Computed values

Compound	Symmetry	System	experimental value	Theory	Result
ordered Mg0.5Zn0.5Te	P-4m2	-	-	PBEsol	cell parameter a 4.398 Å; c lattice constant 6.328 Å
Al2NP	R3m	Ga_{Al} defect (4-fold site), 1 in 26	-	PBE	cell parameter a 3.480 Å; c lattice constant 17.52 Å; mean dopant–nearest-neighbour distance 2.011 Å; change in cell volume per atom 0.089 %
Hf9Si9C17P	R3m	-	-	r2SCAN	cell parameter a 10.16 Å; c lattice constant 16.31 Å
TiV3Al2C2	P3m1	-	-	PBEsol	cell parameter a 2.909 Å; c lattice constant 13.22 Å; density 4.777 g cm⁻³; average nearest-neighbor distance 2.193 Å; shortest interatomic distance 2.003 Å
In4NPAs2	P1	S_{N} defect, 1 in 4	-	PBE	cell parameter a 4.206 Å; lattice parameter b 7.230 Å; c lattice constant 7.221 Å; average distance from the dopant site to its 4 nearest neighbors 2.723 Å; change in cell volume per atom 3.525 %
epsilon-Cu3Sn	Pmmn	-	a = 4.32, b = 5.49, c = 4.74 Å (diffraction, on the paper's own axes), density = 8.9 g/cm³ (orthorhombic Cu3Ti type)	PBEsol	cell parameter a 4.268 Å; lattice parameter b 5.443 Å; c lattice constant 4.783 Å; density 9.247 g cm⁻³; average nearest-neighbor distance 2.607 Å; shortest interatomic distance 2.578 Å
LaNi2P2	I4/mmm	-	a = 4.007, c = 9.632 Å (295 K, X-ray diffraction)	r2SCAN	cell parameter a 3.991 Å; c lattice constant 9.693 Å
Mo2STe3	P3m1	P substituting for S, 1 in 4	-	rev-vdW-DF2	cell parameter a 3.452 Å; c lattice constant 13.44 Å; average distance from the dopant site to its 3 nearest neighbors 2.443 Å; change in cell volume per atom -0.494 %
ordered W0.75Mo0.25Te2	Pm	I_{Te} defect (site 8 of 8), 1 in 16	-	PBE+D3(BJ)	cell parameter a 6.261 Å; lattice parameter b 3.494 Å; c lattice constant 13.73 Å; average distance from the dopant site to its 3 nearest neighbors 2.848 Å; change in cell volume per atom 1.399 %
RuPtO4	Cmmm	Cl_{O} defect (next to 1 Pt and 2 Ru), 1 in 16	-	PBEsol	cell parameter a 6.342 Å; lattice parameter b 6.544 Å; c lattice constant 3.187 Å; average distance from the dopant site to its 3 nearest neighbors 2.199 Å; change in cell volume per atom 4.173 %
TaMoSSe3	P3m1	As_{Se} defect (site 2 of 3), under +1% of biaxial strain in the (0001) plane, 16.7% As	-	PBE+D3(BJ)	cell parameter a 3.356 Å; c lattice constant 12.51 Å; average distance from the dopant site to its 3 nearest neighbors 2.718 Å; change in cell volume per atom 0.438 %
MoSSe	-	sheet	-	PBE	cell parameter a 3.249 Å; thickness t measured between outermost atomic centres 3.233 Å
Si2CGe	R3m	-	-	PBEsol	cell parameter a 3.392 Å; c lattice constant 35.69 Å; density 3.944 g cm⁻³; average nearest-neighbor distance 2.054 Å; shortest interatomic distance 1.887 Å
Sn2GePb	P3m1	-	-	PBE	cell parameter a 4.585 Å; c lattice constant 7.658 Å; density 6.160 g cm⁻³; average nearest-neighbor distance 2.768 Å; shortest interatomic distance 2.704 Å
PtS2 (platinum disulphide)	P-3m1	-	a = 3.543, c = 5.039 Å (Cd(OH)2 type, 293 K, X-ray powder diffraction), density = 7.85 g/cm³ (hexagonal, 298 K)	PBE+D3(BJ)	cell parameter a 3.579 Å; c lattice constant 4.670 Å; density 8.309 g cm⁻³; average nearest-neighbor distance 2.392 Å; mean interlayer distance 4.670 Å
GeSb2SeTe3	-	free-standing 2D crystal	-	PBEsol	cell parameter a 4.126 Å; thickness t measured between outermost atomic centres 10.64 Å